Computed values

[DFT-PBEsol] TaCoSi (#63): volume per atom = 13 Å^3/atom
[HISS] LaYH4 (#123), 1:1 superlattice: DOS within ~0.4 eV of EF = 0.219 states/eV per atom, GH = 52.03 GPa, Hill-averaged Young's modulus = 127.5 GPa, Poisson's ratio from the Hill-averaged bulk and shear moduli = 0.225, speed of sound (longitudinal, polycrystalline) = 5.506 km s⁻¹, polycrystalline transverse sound velocity = 3.280 km s⁻¹
[DFT (LDA)] Cs2HgBr3Cl (Cm) (remark: doubtful): harmonic average of the effective mass of holes over crystal directions = 1.914 m₀
[hybrid DFT (HSE06)] Zr4CO3 (#221): DOS within ~0.4 eV of EF = 0.346 states/eV per atom, GH = 109.4 GPa, Hill-averaged Young's modulus = 284.3 GPa, maximum phonon frequency at Γ (simulation cell) = 560.4 cm⁻¹, Poisson's ratio from the Hill-averaged bulk and shear moduli = 0.300, speed of sound (longitudinal, polycrystalline) = 7.221 km s⁻¹
[DFT (r2SCAN)] chalcostibite CuSbS2, -0.5% (001) biaxial strain: lowest zone-centre optic mode frequency (negative when imaginary) = 35.14 cm⁻¹, isotropic average of the lattice thermal conductivity tensor at room temperature = 3.261 W/(m K), isotopically pure lattice thermal conductivity κ_pure at room temperature, averaged over x, y and z = 3.271 W/(m K); vs experiment: unstrained CuSbS2 (Pnma): thermal conductivity = 1.5 W/(m K) (300 K)
[PET-OMAD-S (machine-learned potential)] CaMgTe2 (#166): GH = 28.17 GPa, Hill-averaged Young's modulus = 70.29 GPa, C11 = 82.78 GPa, C12 = 27.41 GPa, C13 = 29.62 GPa, C33 = 78.53 GPa
[HSE06+D3(BJ)] NbWSSe3 (P3m1), -0.8% biaxial strain in the (0001) plane: volume per atom = 19 Å^3/atom
[DFT (r2SCAN)] Cu2InAlSe4 (#82), +0.75% (001) biaxial strain: volume per atom = 23 Å^3/atom
[DFT (r2SCAN)] HgZn2CdSSe3 (Cm), +1.5% biaxial strain in the (001) plane: calculated minimum direct band gap = 0.798 eV
[DFT-PBEsol] Co5Al4Pb (#123): calculated density = 8.202 g/cm^3, average nearest-neighbour interatomic distance = 2.490 angstrom, length of lattice vector a = 2.870 angstrom, unit cell dimension c = 14.99 angstrom, mean distance between the lead site and the 8 closest atoms = 2.788 angstrom
[rVV10] TeAsCl (#186), uniaxial [1-100] strain of -2.4%: volume per atom = 27 Å^3/atom
[hybrid DFT (HSE06)] Zr3In2Zn (#123): heat of formation = -0.4 eV per atom